First-principles data

CdPbSe2 (11-20) surface [R-3m], 4.2 Å thick layer | DFT (PBEsol) | surface energy 0.24 J/m²
ordered Na0.5Li0.5TiO2 (010) surface [C2/m], 4.4 Å thick layer | DFT (LDA) | work function 2.62 eV
1T-CrTe2 [P-3m1], sheet, 4 layers | rev-vdW-DF2 | work function 5.29 eV
SnCdI2Br2 [C2/m] | DFT (LDA) (remark: doubtful: it includes the strain energy of another functional's geometry) | energy of mixing from CdSnBr4 and CdSnI4 in the C2/m structure 8.916 meV/atom
GaLiSe2 (11-20) surface [R3m], 4.1 Å thick layer | DFT (LDA) (remark: doubtful: it includes the strain energy of another functional's geometry) | surface energy 0.30 J/m²
ZrGe3O8 [Pmmm], Va_Ge⁰ defect (site 3 of 3), 36-atom supercell, elemental reference states | DFT (r2SCAN) (remark: doubtful: it includes the strain energy of another functional's geometry) | formation energy 10.85 eV
TiSi2O6 [C222], Va_Si⁰ defect, 36-atom supercell, elemental reference states | DFT (PBE) (remark: doubtful: it includes the strain energy of another functional's geometry) | formation energy 12.75 eV
In2AlP2Sb [Imm2], (010) surface, 8.5 Å film | DFT (PBEsol) | surface energy 0.65 J/m²
ordered In0.75Ga0.25Se [Cm], freestanding sheet, 2 ML | HSE06@PBE (remark: doubtful) | ionization potential 6.12 eV
ordered Mg0.5Zn0.5O, thin (010)-oriented layer, ~11 Å slab cut parallel to {10-10} of the hexagonal parent structure, with Sn occupying the outermost Mg sites | DFT (PBEsol) | mean distance to the nearest neighbour 1.972 Å | height between the outermost atoms 10.33 Å | distance from a replaced site to the nearest atom of the rest of the film 2.048 Å
AuPd [R-3m], Va_Pd⁰ defect, in-plane biaxial strain of +0.75%, (0001) orientation (pseudocubic {111}), 32-atom simulation cell | DFT (PBEsol) (remark: doubtful: the average over energy may be far from the value at the Fermi level itself, and can even change the other way) | density of states within about 0.4 eV of the Fermi level 0.681 states/eV per atom
TiSi, thin (010)-oriented layer, thickness ~7 Å, Al replacing the outermost Si atoms | DFT (PBE) | work function 4.25 eV
ZrO2 (100) surface [P4_2/nmc], 9.0 Å thick layer | DFT (PBE) | electron affinity 2.02 eV [observed: ZrO2 (phase not stated): electron affinity = 2.5 eV]
In3Ga2 [I4/mmm] | DFT (PBE) (remark: without LO-TO splitting) | highest zone-center phonon frequency 117 cm⁻¹
ScIn3N4 [Pm-3m] | DFT (r2SCAN) | highest zone-centre vibration of the computed cell 510.7 cm⁻¹ | energy of mixing from ScN and InN in the Fm-3m structure 46.33 meV/atom
ordered Hf0.5Zr0.5N (110) surface [P4/mmm], 6.9 Å thick layer | DFT (PBE) | density of states within about 0.2 eV of the Fermi level 0.333 states/eV per atom
monoclinic In2Ge2O7 (110) surface, 5.3 Å thick layer | DFT (PBE) | mean distance to the nearest neighbour 1.844 Å | distance between the film's outermost nuclei 4.480 Å | shortest distance between two atoms 1.768 Å
Al4CuRh [I422] | revTPSS | density of states within about 0.4 eV of the Fermi level 0.417 states/eV per atom
ordered AgCl0.5Br0.5 [R-3m] | GLLB-SC | calculated band gap 2.04 eV
Ta2ScYO8 [P1] | DFT (PBE) (remark: doubtful: it includes the strain energy of another functional's geometry) | formation energy -3.22 eV per atom
rock-salt ZrC (110) surface, 5.0 Å thick layer | optB86b-vdW (remark: doubtful: it includes the strain energy of another functional's geometry) | surface energy 3.68 J/m² [observed: ZrC (Fm-3m): mean surface energy = 0.9 J/m²]
Zr4CuHg [P4/mmm], neutral Cu-on-Hg antisite, 24-atom cell | DFT (PBE) | mean outward shift of the defect site's first shell of neighbours -0.045 Å | largest shift of a host atom 0.070 Å
δ-Al3Pd2, Cd_Al defect (6-fold site), on 1 of 18 sublattice sites | DFT (LDA) (remark: doubtful: it includes the strain energy of another functional's geometry) | substitution energy 1.25 eV
ordered AlAs0.5Sb0.5 (11-20) surface [P3m1], 4.2 Å thick layer | MACE-MPA-0+D3(BJ) (machine-learned potential) | surface energy 0.68 J/m²
zinc-blende ZnTe | PW91 | volume 29.5 Å³ per atom [observed: volume = 28.22 Å³/atom (diffraction)]
NiAs-type NiS (11-20) surface, 3.4 Å thick layer | DFT (PBEsol) | work function 4.99 eV
Sb2Se2Te [R-3m] | PET-OMat-S+D3(BJ) (machine-learned potential) | formation energy -0.20 eV per atom
MgZnW2O8 [P2], neutral W vacancy (site 2 of 2), 24-atom cell | HSE06@PBE | calculated widest gap near the Fermi level 3.264 eV | calculated gap between filled and empty levels 1.364 eV
MgZn3O4 [R-3m], (11-20) surface, 7.6 Å film | PBE+D3 (remark: doubtful: it includes the strain energy of another functional's geometry) | surface energy 2.03 J/m²
HgCd2Se2S [P3m1] | PET-OMat-S (machine-learned potential) | elastic Debye temperature 177.0 K
ordered InGa0.5Al0.5O3 [R3], Va_Ga⁰ defect, 40-atom supercell, elemental reference states | DFT (PBE) | formation energy 8.41 eV
fcc Al (001) surface, 8.0 Å thick layer | MS2 | work function 4.28 eV [observed: work function = 4.41 eV (fcc, (001) face)]